crystal; space group; system; lab value; method; result
Mn6Co2N; I4/mmm; -; -; r2SCAN meta-GGA; energy of formation -0.20 eV per atom
LiPd2F5; P21/m; -; -; r2SCAN meta-GGA; net moment 0.00 μB per atom
ordered AuTe0.5S0.5; Pmn21; -; -; r2SCAN+D4; volume 26.0 Å³ per atom
FePd2Cu2Be5; P4/mmm; -; -; r2SCAN meta-GGA; "shear modulus 79 GPa; Young's modulus 203 GPa"
Tl3Cu8S8; I4/mmm; -; -; r2SCAN+rVV10; "density 6.55 g/cm³; energy above competing phases 37 meV/atom; cohesive energy 3.71 eV/atom; states at Fermi level 0.56 per eV per atom"
Co3PtH; Pm-3m; double counting: fixed, kelvin: 600; -; PBEsol+DMFT at 600 K with a fixed double counting, paramagnetic; "paramagnet's gap by DMFT 0.0 eV; mass enhancement by DMFT 2.3; electronic heat capacity coefficient γ by DMFT, per formula unit 76.5 mJ/(mol K²); paramagnet's largest lasting local moment along one axis by DMFT 0.9 μB; largest instantaneous local moment along one axis by DMFT 1.64 μB"
CuZnGa4S8; P1; -; -; DFT (PBEsol); volume 20.0 Å³ per atom
antiperovskite Sc3PbB; -; -; volume 19.75 Å³/atom (diffraction); DFT (PBE); volume 20.6 Å³ per atom
K2GdAlSe4; I-42m; -; -; r2SCAN+rVV10; net moment 0.88 μB per atom
LiSrMgN2; P3m1; -; -; r2SCAN+rVV10; "density 3.57 g/cm³; energy above competing phases 210 meV/atom; cohesive energy 3.57 eV/atom; states at Fermi level 0.47 per eV per atom"
NiAs-type VP; P63/mmc; -; -; DFT (PBE); net moment 0.00 μB per atom
Ti2NbMo; Fm-3m; -; -; DFT (PBE); bulk modulus 153 GPa